| Crystal | Space group | System | Functional | Remark | Result | lab value |
|---|---|---|---|---|---|---|
| B2 RuGa | - | 6 GPa | DFT-PBEsol | - | e-ph coupling constant 0.507; conduction-electron mean free path at 300 K 6.273 nm | - |
| CsCl-type CaPd | Pm-3m | - | DFT-r2SCAN | - | e-ph coupling constant 0.131; conduction-electron mean free path at 300 K 24.87 nm | - |
| C15 LuNi$_{2}$ | - | - | DFT-r2SCAN | - | e-ph coupling constant 0.206; conduction-electron mean free path at 300 K 7.540 nm | - |
| Li1 Zr1 | #221 | constrained to the ZrRu lattice | DFT-PBEsol | - | e-ph coupling constant 0.708; conduction-electron mean free path at 300 K 3.026 nm | - |
| Mo | - | - | DFT-r2SCAN | - | e-ph coupling constant 0.421; conduction-electron mean free path at 300 K 13.23 nm | electron–phonon coupling constant 0.41 (bcc) |
| B2 HfRu | #221 | - | DFT-PBEsol | - | e-ph coupling constant 0.115; conduction-electron mean free path at 300 K 47.56 nm | - |
| SrSi | Cmcm | - | DFT-PBEsol | - | e-ph coupling constant 0.220; conduction-electron mean free path at 300 K 9.205 nm | - |
| NaCl-type LaSe | - | - | DFT-PBEsol | - | e-ph coupling constant 0.372; conduction-electron mean free path at 300 K 6.815 nm | electron–phonon coupling constant 0.42 (by McMillan's formula, quoted in Table S2 with specific-heat data) |
| CsCl-type ScRu | - | - | DFT-r2SCAN | - | e-ph coupling constant 0.370; conduction-electron mean free path at 300 K 11.07 nm | - |
| purple plague (AuAl$_{2}$) | - | - | DFT-PBEsol | - | e-ph coupling constant 0.331; conduction-electron mean free path at 300 K 18.60 nm | - |
| AlB2-type ZrB$_{2}$ | - | (10$\bar{1}$0) plane strained biaxially by -0.5% | DFT-r2SCAN | - | e-ph coupling constant 0.125; conduction-electron mean free path at 300 K 48.65 nm | - |
| rocksalt ScP | #225 | 16 GPa | DFT-PBEsol | - | e-ph coupling constant 0.114; conduction-electron mean free path at 300 K 36.60 nm | - |
| rock-salt LaS | Fm-3m | at 2 GPa | DFT-r2SCAN | - | e-ph coupling constant 0.400; conduction-electron mean free path at 300 K 7.096 nm | - |
| Nb | - | - | DFT-r2SCAN | - | e-ph coupling constant 1.575; conduction-electron mean free path at 300 K 2.405 nm | electron–phonon coupling constant 1.04 (bcc, tunnelling, proximity electron tunneling spectroscopy) |
| B2 TiRu | #221 | - | DFT-r2SCAN | - | e-ph coupling constant 0.128; conduction-electron mean free path at 300 K 37.07 nm | - |
| Se1 Y1 | #225 | constrained to the YS lattice | DFT-PBEsol | doubtful | e-ph coupling constant 0.544 | - |
| Li1 Sr1 | #221 | - | DFT-r2SCAN | - | e-ph coupling constant 0.336; conduction-electron mean free path at 300 K 13.71 nm | - |
| fcc La | - | - | DFT-PBEsol | doubtful | e-ph coupling constant 3.208; conduction-electron mean free path at 300 K 0.846 nm | La (α, P63/mmc): electron–phonon coupling constant 0.76 |
| Zr2Ni | I4/mcm | at 3 GPa | DFT-PBEsol | doubtful: the k-mesh, or the interpolation on it, may be too coarse | e-ph coupling constant 0.749 | - |
| fluorite-type CoSi$_{2}$ | - | - | DFT-r2SCAN | - | e-ph coupling constant 0.386; conduction-electron mean free path at 300 K 11.10 nm | - |
| Nb$_{2}$AlC MAX phase | - | (10$\bar{1}$0) plane strained biaxially by -3% | DFT-PBEsol | - | e-ph coupling constant 0.346; conduction-electron mean free path at 300 K 9.895 nm | - |
| C15 CaPt$_{2}$ | #227 | - | DFT-r2SCAN | - | e-ph coupling constant 0.538; conduction-electron mean free path at 300 K 4.912 nm | - |
| B2 PdCu | #221 | - | DFT-PBEsol | - | e-ph coupling constant 0.114; conduction-electron mean free path at 300 K 27.41 nm | - |
| C15 TaV2 | Fd-3m | - | DFT-r2SCAN | doubtful | e-ph coupling constant 1.169; conduction-electron mean free path at 300 K 1.420 nm | - |
| Ag | - | 1.5 GPa | DFT-PBEsol | - | e-ph coupling constant 0.117; conduction-electron mean free path at 300 K 54.69 nm | Ag (Fm-3m) at ambient pressure: electron–phonon coupling constant 0.11 (tunnelling) |
| Nb1 W1 | #221 | - | DFT-PBEsol | - | e-ph coupling constant 0.258; conduction-electron mean free path at 300 K 17.57 nm | - |
| blue gold (AuIn$_{2}$) | - | [110] axis strained by +2%, remaining dimensions unchanged | DFT-PBEsol | - | e-ph coupling constant 0.411; conduction-electron mean free path at 300 K 14.73 nm | - |
| LuAl2 | Fd-3m | on the lattice of LaAl2 | DFT-PBEsol | - | e-ph coupling constant 0.494; conduction-electron mean free path at 300 K 5.093 nm | - |
| rocksalt ZrC | #225 | +3% uniaxial deformation along [110] | DFT-PBEsol | - | e-ph coupling constant 0.181; conduction-electron mean free path at 300 K 20.26 nm | - |
| Al3 Sc1 | #221 | constrained to the LiAl$_{3}$ lattice | DFT-PBEsol | - | e-ph coupling constant 0.171; conduction-electron mean free path at 300 K 26.22 nm | - |
| antiperovskite La$_{3}$AlN | - | constrained to the La$_{3}$InN lattice | DFT-r2SCAN | - | e-ph coupling constant 0.362; conduction-electron mean free path at 300 K 6.039 nm | - |
| cubic Laves phase LaAl$_{2}$ | #227 | - | DFT-PBEsol | - | e-ph coupling constant 0.639; conduction-electron mean free path at 300 K 4.071 nm | - |